[DFT (r2SCAN)] IrSi3As3 (Cm): computed direct gap E_g^dir = 1.69 eV; vs experimental value: smallest direct gap = 1.55 eV (powder, diffuse reflectance)
[hybrid DFT (HSE06)] rhombohedral As4Cs3LiSi4Te4 (R3m): computed direct gap E_g^dir = 2.31 eV, computed band-gap energy (incl. SOC) = 2.06 eV
[hybrid DFT (HSE06)] rutile-type CaBr2 (P42/mnm): computed direct gap E_g^dir = 5.69 eV, D_calc = 3.23 g/cc, decomposition energy ΔE_d (compound minus competing phases) = 17 meV atom⁻¹; vs experimental value: CaBr2 (rhombic, Pnnm): density = 3.38 g/cm³
[hybrid DFT (HSE06)] Sn2TeI2 (R-3m): computed direct gap E_g^dir = 1.24 eV
[hybrid DFT (HSE06)] orthorhombic Ge3Se2Te (Pnma): computed direct gap E_g^dir = 1.09 eV
[hybrid DFT (HSE06)] chalcopyrite BeGeN2: computed direct gap E_g^dir = 4.53 eV, computed band-gap energy (incl. SOC) = 4.45 eV, D_calc = 4.99 g/cc, decomposition energy ΔE_d (compound minus competing phases) = 6 meV atom⁻¹; vs experimental value: BeGeN2 (Pmc21): band gap = 4.9 eV (powder, diffuse reflectance)
[hybrid DFT (HSE06)] tetragonal zirconium germanate (ZrGeO4) (I41/amd): computed direct gap E_g^dir = 6.31 eV
[hybrid DFT (HSE06)] cubic perovskite barium zirconate: computed direct gap E_g^dir = 4.98 eV, computed band-gap energy (incl. SOC) = 4.68 eV; vs experimental value: smallest direct gap = 4.89 eV (cubic perovskite, UV-visible transmittance), band gap = 4.76 eV (cubic perovskite, UV-visible transmittance)
[r²SCAN+U] trigonal Mn2SnO6 (manganese tin oxide) (P-31m): computed direct gap E_g^dir = 1.74 eV, computed band-gap energy (incl. SOC) = 1.42 eV
[hybrid DFT (HSE06)] rhombohedral FeRu3Si4 (iron ruthenium silicide) (R3): computed direct gap E_g^dir = 0.65 eV
[hybrid DFT (HSE06)] tetragonal Be2GeO4 (I-42d): computed direct gap E_g^dir = 6.00 eV
[hybrid DFT (HSE06)] orthorhombic Sr3As4 (strontium arsenide) (Fdd2): computed direct gap E_g^dir = 1.45 eV, D_calc = 4.64 g/cc, decomposition energy ΔE_d (compound minus competing phases) = -5 meV atom⁻¹
[hybrid DFT (HSE06)] BaCeN2 (R-3m): computed direct gap E_g^dir = 1.23 eV
[hybrid DFT (HSE06)] monoclinic CaCu2GeSnTe4 (Cm): computed direct gap E_g^dir = 0.92 eV
[hybrid DFT (HSE06)] CdPo (F-43m): computed direct gap E_g^dir = 0.18 eV
[hybrid DFT (HSE06)] rhombohedral silicon arsenide (SiAs) (R3m): computed direct gap E_g^dir = 2.35 eV; vs experimental value: SiAs (C2/m): band gap = 1.45 eV (powder, diffuse reflectance)
[hybrid DFT (HSE06)] monoclinic Os8Ga4Sn3Ge6 (osmium gallium tin germanide) (C2/c): computed direct gap E_g^dir = 0.92 eV
[PBE0] SrAcGaTiO6 (P42/mmc): computed direct gap E_g^dir = 5.56 eV, computed band-gap energy (incl. SOC) = 5.56 eV, D_calc = 7.30 g/cc, decomposition energy ΔE_d (compound minus competing phases) = 7 meV atom⁻¹
[r²SCAN+U] ZnPt3O7 (P2/m): computed direct gap E_g^dir = 1.03 eV
[hybrid DFT (HSE06)] cubic PbTe2 (lead telluride) (Pa-3): computed direct gap E_g^dir = 1.09 eV
[r²SCAN+U] rhombohedral MnPtRh2O6 (manganese platinum rhodium oxide) (R3): computed direct gap E_g^dir = 0.82 eV
[hybrid DFT (HSE06)] monoclinic K2Na2BeP2 (potassium sodium beryllium phosphide) (C2/m): computed direct gap E_g^dir = 2.01 eV
[hybrid DFT (HSE06)] monoclinic TiWMoO8 (titanium tungsten molybdenum oxide) (P21): computed direct gap E_g^dir = 3.19 eV
[HSE06+D3] orthorhombic silver nitrate (AgNO3) (P212121): computed direct gap E_g^dir = 4.13 eV, D_calc = 4.21 g/cc, decomposition energy ΔE_d (compound minus competing phases) = 16 meV atom⁻¹; vs experimental value: AgNO3 (Pbca): density = 4.35 g/cm³ (298 K)